Calculated properties

With r2SCAN+rVV10, we obtain for MgHg2S3 (Imm2) a highest principal lattice thermal conductivity (LTC) at 300 K from an r2SCAN phonon BTE calculation of 1.61 W/mK.
With DFT-r2SCAN, we obtain for AgInTeSe (I2₁2₁2₁) (temperature: 300) a highest principal lattice thermal conductivity (LTC) at 300 K from an r2SCAN phonon BTE calculation of 0.95 W/mK, a Tr(κL)/3 of the isotopically pure material at 300 K (BTE, r2SCAN functional) of 0.94 W/mK, a r2SCAN BTE 4ph share of heat-carrying phonon scattering at T = 300 K of 30.7 %, a phonon MFP at 50% of cumulative κL at 300 K from the Boltzmann transport equation with r2SCAN of 37.2 nm, a BTE-calculated LTC along the a axis at 300 K using r2SCAN of 0.95 W/mK and a lattice thermal conductivity along the b axis at 300 K (BTE, r2SCAN) of 0.92 W/mK.
With r2SCAN+rVV10, we obtain for Cs₂NiSe₁₆ (P4₂/nbc) a highest principal lattice thermal conductivity (LTC) at 300 K from an r2SCAN phonon BTE calculation of 0.29 W/mK.
Calculations on Ge₃SiO₈ (P3₂21) with DFT-r2SCAN yield a highest principal lattice thermal conductivity (LTC) at 300 K from an r2SCAN phonon BTE calculation of 8.57 W/mK.
With r2SCAN+rVV10, we obtain for MgHg₂CdTe₄ (I-42m) a highest principal lattice thermal conductivity (LTC) at 300 K from an r2SCAN phonon BTE calculation of 0.74 W/mK.
With DFT-r2SCAN, we obtain for ZnGa₂GeAs₄ (I-42m) (temperature: 300) a highest principal lattice thermal conductivity (LTC) at 300 K from an r2SCAN phonon BTE calculation of 25.28 W/mK, a Tr(κL)/3 of the isotopically pure material at 300 K (BTE, r2SCAN functional) of 25.79 W/mK, a r2SCAN BTE 4ph share of heat-carrying phonon scattering at T = 300 K of 9.0 %, a phonon MFP at 50% of cumulative κL at 300 K from the Boltzmann transport equation with r2SCAN of 219.2 nm, a BTE-calculated LTC along the a axis at 300 K using r2SCAN of 25.01 W/mK and a lattice thermal conductivity along the b axis at 300 K (BTE, r2SCAN) of 25.01 W/mK.
Calculations on MgIr2Se4 (Fd-3m) (temperature: 300) with DFT-r2SCAN yield a highest principal lattice thermal conductivity (LTC) at 300 K from an r2SCAN phonon BTE calculation of 18.19 W/mK, a Tr(κL)/3 of the isotopically pure material at 300 K (BTE, r2SCAN functional) of 18.73 W/mK, a r2SCAN BTE 4ph share of heat-carrying phonon scattering at T = 300 K of 3.4 %, a phonon MFP at 50% of cumulative κL at 300 K from the Boltzmann transport equation with r2SCAN of 177.9 nm, a BTE-calculated LTC along the a axis at 300 K using r2SCAN of 18.19 W/mK and a lattice thermal conductivity along the b axis at 300 K (BTE, r2SCAN) of 18.19 W/mK.
Calculations on rocksalt CaO (temperature: 300, grain: 20) with DFT-r2SCAN yield a highest principal lattice thermal conductivity (LTC) at 300 K from an r2SCAN phonon BTE calculation of 28.21 W/mK, a Tr(κL)/3 of the isotopically pure material at 300 K (BTE, r2SCAN functional) of 29.43 W/mK, a r2SCAN BTE 4ph share of heat-carrying phonon scattering at T = 300 K of 10.4 %, a phonon MFP at 50% of cumulative κL at 300 K from the Boltzmann transport equation with r2SCAN of 33.6 nm, a BTE-calculated LTC along the a axis at 300 K using r2SCAN of 28.21 W/mK and a lattice thermal conductivity along the b axis at 300 K (BTE, r2SCAN) of 28.21 W/mK. Experiment gives it a thermal conductivity of 30 W/(m K) (300 K).
With r2SCAN+rVV10, we obtain for NbTe₃Br (C2/c) (temperature: 300) a highest principal lattice thermal conductivity (LTC) at 300 K from an r2SCAN phonon BTE calculation of 5.19 W/mK, a Tr(κL)/3 of the isotopically pure material at 300 K (BTE, r2SCAN functional) of 2.16 W/mK, a r2SCAN BTE 4ph share of heat-carrying phonon scattering at T = 300 K of 8.0 %, a phonon MFP at 50% of cumulative κL at 300 K from the Boltzmann transport equation with r2SCAN of 33.3 nm, a BTE-calculated LTC along the a axis at 300 K using r2SCAN of 1.58 W/mK and a lattice thermal conductivity along the b axis at 300 K (BTE, r2SCAN) of 0.44 W/mK.
Calculations on LaBiO4 (C2/c) with DFT-r2SCAN yield a highest principal lattice thermal conductivity (LTC) at 300 K from an r2SCAN phonon BTE calculation of 5.42 W/mK.
Calculations on CaScB3O7 (Cmm2) (temperature: 300) with DFT-r2SCAN yield a highest principal lattice thermal conductivity (LTC) at 300 K from an r2SCAN phonon BTE calculation of 12.61 W/mK, a Tr(κL)/3 of the isotopically pure material at 300 K (BTE, r2SCAN functional) of 11.35 W/mK, a r2SCAN BTE 4ph share of heat-carrying phonon scattering at T = 300 K of 5.7 %, a phonon MFP at 50% of cumulative κL at 300 K from the Boltzmann transport equation with r2SCAN of 59.8 nm, a BTE-calculated LTC along the a axis at 300 K using r2SCAN of 10.31 W/mK and a lattice thermal conductivity along the b axis at 300 K (BTE, r2SCAN) of 10.84 W/mK.
With DFT-r2SCAN, we obtain for CuHg₂AlTe₄ (I-42m) (temperature: 300) a highest principal lattice thermal conductivity (LTC) at 300 K from an r2SCAN phonon BTE calculation of 1.68 W/mK, a Tr(κL)/3 of the isotopically pure material at 300 K (BTE, r2SCAN functional) of 1.47 W/mK, a four-phonon contribution to the total scattering rate of heat-carrying phonons at 300 K (r2SCAN) of 28 %, a phonon MFP at 50% of cumulative κL at 300 K from the Boltzmann transport equation with r2SCAN of 25.6 nm, a BTE-calculated LTC along the a axis at 300 K using r2SCAN of 1.68 W/mK and a lattice thermal conductivity along the b axis at 300 K (BTE, r2SCAN) of 1.68 W/mK.
Calculations on In2S3 (Fddd) (temperature: 300) with DFT-r2SCAN yield a highest principal lattice thermal conductivity (LTC) at 300 K from an r2SCAN phonon BTE calculation of 1.43 W/mK, a Tr(κL)/3 of the isotopically pure material at 300 K (BTE, r2SCAN functional) of 1.18 W/mK, a r2SCAN BTE 4ph share of heat-carrying phonon scattering at T = 300 K of 10.0 %, a phonon MFP at 50% of cumulative κL at 300 K from the Boltzmann transport equation with r2SCAN of 21.4 nm, a BTE-calculated LTC along the a axis at 300 K using r2SCAN of 1.43 W/mK and a lattice thermal conductivity along the b axis at 300 K (BTE, r2SCAN) of 1.13 W/mK.
With DFT-r2SCAN, we obtain for AlN (Fm-3m) (temperature: 300, grain: 20) a highest principal lattice thermal conductivity (LTC) at 300 K from an r2SCAN phonon BTE calculation of 75.25 W/mK, a Tr(κL)/3 of the isotopically pure material at 300 K (BTE, r2SCAN functional) of 75.29 W/mK, a r2SCAN BTE 4ph share of heat-carrying phonon scattering at T = 300 K of 5.7 %, a phonon MFP at 50% of cumulative κL at 300 K from the Boltzmann transport equation with r2SCAN of 66.5 nm, a BTE-calculated LTC along the a axis at 300 K using r2SCAN of 75.25 W/mK and a lattice thermal conductivity along the b axis at 300 K (BTE, r2SCAN) of 75.25 W/mK. Experimentally, AlN (P63mc) has a thermal conductivity of 170 W/(m K) (packaging material).
With DFT-r2SCAN, we obtain for scheelite HfGeO₄ (temperature: 300) a highest principal lattice thermal conductivity (LTC) at 300 K from an r2SCAN phonon BTE calculation of 13.77 W/mK, a Tr(κL)/3 of the isotopically pure material at 300 K (BTE, r2SCAN functional) of 12.51 W/mK, a r2SCAN BTE 4ph share of heat-carrying phonon scattering at T = 300 K of 2.0 %, a phonon MFP at 50% of cumulative κL at 300 K from the Boltzmann transport equation with r2SCAN of 57.3 nm, a BTE-calculated LTC along the a axis at 300 K using r2SCAN of 13.77 W/mK and a lattice thermal conductivity along the b axis at 300 K (BTE, r2SCAN) of 13.77 W/mK.
With DFT-r2SCAN, we obtain for Cu₂BeSnSe₄ (I-4) (temperature: 300) a highest principal lattice thermal conductivity (LTC) at 300 K from an r2SCAN phonon BTE calculation of 6.46 W/mK, a Tr(κL)/3 of the isotopically pure material at 300 K (BTE, r2SCAN functional) of 6.52 W/mK, a r2SCAN BTE 4ph share of heat-carrying phonon scattering at T = 300 K of 13.7 %, a phonon MFP at 50% of cumulative κL at 300 K from the Boltzmann transport equation with r2SCAN of 110.2 nm, a BTE-calculated LTC along the a axis at 300 K using r2SCAN of 6.46 W/mK and a lattice thermal conductivity along the b axis at 300 K (BTE, r2SCAN) of 6.46 W/mK.